r²SCAN+rVV10 run on K2HgGeSe4 in I-42m finished: volume = 27.1 Å³/atom
HSE06 hybrid DFT run on monoclinic V3Mg2O6 in #12 finished: calculated bandgap energy = 1.33 eV
DD-r²SCANH with spin-orbit coupling run on delafossite-type NbCuN2 finished: calculated bandgap energy = 0.75 eV [observed: optical gap = 1.3 eV (optical absorption onset)]
r2SCAN meta-GGA run on triclinic Ag2Na2F13 in #1 finished: calculated bandgap energy = 1.79 eV
r²SCAN+D4 run on Cd(OH)2 in P-3m1 finished: magnetic moment = 0.00 μB/atom
DFT (PBEsol) run on MgCoB in P4/nmm finished: volume = 11.4 Å³/atom
r2SCAN meta-GGA run on Cs3AgO2 in C2/c finished: volume = 29.7 Å³/atom
r2SCAN meta-GGA run on double perovskite AuAgCs2Cl6 in #139 finished: B_0 = 18 GPa